Calculated properties

formula & symmetry & system & theory & calculated bandgap [eV] & experiment \\
\hline
wurtzite boron monophosphide & - & biaxially strained by -3.6% in the (11-20) plane, cell otherwise fixed & WC & 0.20 & unstrained BP (F-43m): band gap = 2.0 eV (298 K) \\
trimagnesium diantimonide & #164 & at 2 gigapascals & PBE+D2 & 0.16 & Mg3Sb2 (α, P-3m1) at ambient pressure: band gap = 0.82 eV (298 K) \\
MgCdZnS3 & #156 & - & GW (G0W0 from PBE) & 2.83 & - \\
boron thiophosphate & #82 & - & PBE0 & 4.04 & BPS4 (alloy, Ibam): band gap = 3.3 eV (UV-vis-NIR spectroscopy) \\
2H-zinc monosulfide & - & - & vdW-DF-cx & 2.15 & band gap = 3.91 eV (2H, 2 K, gap at Gamma) \\
D022 TiAl3 & I4/mmm & +2% uniaxial strain along [110], other dimensions held & PW91 & 0.00 & unstrained TiAl3 (phase not stated): band gap = 0 eV (metallic, no gap) \\
rock-salt BaTe & Fm-3m & at 2 GPa & HSE06@PBE & 2.02 & - \\
rutile GeO2 & P42/mnm & - & PBEsol & 1.57 & band gap = 4.68 eV (rutile) \\
PbFBr & #129 & using the PbFCl cell parameters & HSE06@PBE & 3.39 & - \\
Nowotny–Juza LiCdAs & - & - & r²SCANh & 0.96 & - \\
indium monophosphide & - & uniaxial strain ∥ [111]: -2% & PBEsol & 0.50 & unstrained InP (sphalerite, F-43m): band gap = 1.35 eV (at Γ) \\
cubic strontium dichloride & - & - & HSE06 & 6.60 & band gap = 7.5 eV (Cl K and L2) \\
CuAu-ordered GaAlAs2 & #115 & - & PBEsol & 1.00 & - \\
ScPt & #221 & using the ScRu cell parameters & PBE & 0.00 & unstrained ScPt (CsCl type, Pm-3m): band gap = 0 eV (a metal, no gap) \\
KZnSb & #187 & biaxially strained by +4.5% in the (0001) plane, cell otherwise fixed & PBEsol & 0.00 & - \\
RbO3F & R3m & - & PBEsol & 2.35 & - \\